Computed values

PW91 run on KCuAgI3 (Pmm2) finished: calculated direct gap Eg,dir = 1.613 eV
DFT-PBE run on GaP (R-3m) finished: calculated direct gap Eg,dir = 1.139 eV; vs experiment: GaP (F-43m): smallest direct gap 2.78 eV (298 K, at zone centre)
hybrid DFT (HSE06) run on GaSbSeTe2, two-dimensional (2D) nanosheet finished: calculated direct gap Eg,dir = 1.198 eV
PBE+U run on H2CdSiO4 (Pm) finished: calculated direct gap Eg,dir = 2.696 eV
hybrid DFT (HSE06) run on lanthanum scandate (P3m1) finished: calculated direct gap Eg,dir = 5.366 eV; vs experiment: LaScO3 (Pnma): band gap 6.0 eV (onset of optical conductivity)
DFT-PBE run on Pb6SSe5 (C2/m), at 1 GPa finished: calculated direct gap Eg,dir = 0.385 eV
rVV10 run on YScGa2N4 (R-3m) finished: calculated direct gap Eg,dir = 1.078 eV
DFT-PBE run on BST50 (I4mm), -2.4% biaxial strain in the (001) plane finished: calculated direct gap Eg,dir = 1.861 eV; vs experiment: BaSrTi2O6 (alloy, Pm-3m): smallest direct gap 3.96 eV (film, optical transmittance)
PBE0@PBE run on cubic CsO4Cl (F-43m), +1.6% biaxial strain in the (001) plane finished: calculated direct gap Eg,dir = 7.908 eV
HSE06@PBE run on Y2InGa3N6 (P31m) finished: calculated direct gap Eg,dir = 2.415 eV
DFT (LDA) run on kyawthuite (bismuth antimonate) (C2/c) finished: calculated direct gap Eg,dir = 2.746 eV
HSE06@PBE run on Y3TlZnP4 (P-43m), +0.8% biaxial strain in the (001) plane finished: calculated direct gap Eg,dir = 2.232 eV
HSE06@PBE run on Cd3ZnS4 (P-43m), +4.5% shear strain between [001] and [110] finished: calculated direct gap Eg,dir = 2.210 eV
GW (G₀W₀@PBE) run on CuAu-ordered InGaP2, -2% biaxial strain in the (001) plane finished: calculated direct gap Eg,dir = 1.442 eV; vs experiment: unstrained Ga0.5In0.5P (alloy, F-43m): band gap 1.98 eV
DFT (LDA) run on alpha-germanium selenide (remark: doubtful: it relaxed to a cell whose proportions differ from the given one's by over 8%) finished: calculated direct gap Eg,dir = 0.745 eV; vs experiment: smallest direct gap 1.21 eV (orthorhombic layered, 300 K, photoreflectance)
hybrid DFT (HSE06) run on K2TaNbO6 (Amm2), -1.5% biaxial strain in the (001) plane finished: calculated direct gap Eg,dir = 3.422 eV